Computed values

ZnSe
functional: MACE-MPA-0 (machine-learned potential)
cell volume per atom: 23.7 Å^3/atom
measured: volume 22.55 Å³/atom (diffraction)

SrLi3AuSb2 in R3m
functional: DFT (LDA)
remark: doubtful: it includes the strain energy of another functional's geometry
ΔHf: -0.77 eV atom⁻¹

Cu2InGaO4 in P2/m, using the Cu2InAlO4 cell parameters
functional: DFT-PBE
theoretical bandgap energy: 0.70 eV

Sr3Nb2HfO9 in P-3m1
functional: WC
remark: doubtful: it includes the strain energy of another functional's geometry
ΔHf: -3.08 eV atom⁻¹

GaAs
functional: PET-OMAD-S (machine-learned potential)
cell volume per atom: 22.7 Å^3/atom
measured: volume 22.59 Å³/atom (diffraction)

FeAlN2O8 in C2
functional: SCAN
remark: doubtful
electron effective mass m*: 5.09 m₀

HfPtTe4 in P2/m
functional: PBE+rVV10L
remark: doubtful: it includes the strain energy of another functional's geometry
ΔHf: -0.47 eV atom⁻¹

ordered Ta0.25Nb0.75P in C2
functional: MACE-MPA-0 (machine-learned potential)
remark: without LO-TO splitting
highest-frequency Γ mode without LO–TO splitting: 293 1/cm

ordered GeS0.5Se0.5, isolated sheet, biaxial in-plane strain ε = +2%
functional: SevenNet-l3i5 (machine-learned potential)
remark: without LO-TO splitting
highest-frequency Γ mode without LO–TO splitting: 271 1/cm

ScCoH2 in Pmmm
functional: DFT-PBE
net magnetic moment μ: 0.10 Bohr magnetons per atom

LiMn11O17 in R3m
functional: PBE+U
net magnetic moment μ: 1.52 Bohr magnetons per atom

CaCdF4 in P4/mmm
functional: DFT (LDA)
remark: doubtful
lowest ω_opt(Γ) (< 0 if imaginary): 148.7 1/cm

MnFe7 in P2/m
functional: PET-OMat-S (machine-learned potential)
incompressibility: 152 GPa

NbW3S4Se4 in Pm
functional: GFN1-xTB (tight binding)
DOS near EF (about ±0.4 eV): 0.330 states/eV per atom
isotropic shear modulus μ (Hill approximation): 30.35 GPa
aggregate Young's modulus Y (VRH): 77.25 GPa
Hill-averaged Poisson ratio: 0.273

W2Mo2S7Se in P3m1, 1.5 GPa
functional: r2SCAN+D3(BJ)
cell length a: 3.172 Å
c lattice constant: 24.38 Å
volumetric mass density: 6.744 g/cm^3
average distance from each atom to its closest neighbor: 2.409 Å
shortest bond length from S to its first coordination sphere: 2.397 Å
first-shell S bond distance (max.): 2.404 Å

MgZnBiI in P3m1
functional: SevenNet-0 (machine-learned potential)
remark: doubtful: it relaxed to a cell whose proportions differ from the given one's by over 8%; without LO-TO splitting
highest-frequency Γ mode without LO–TO splitting: 218 1/cm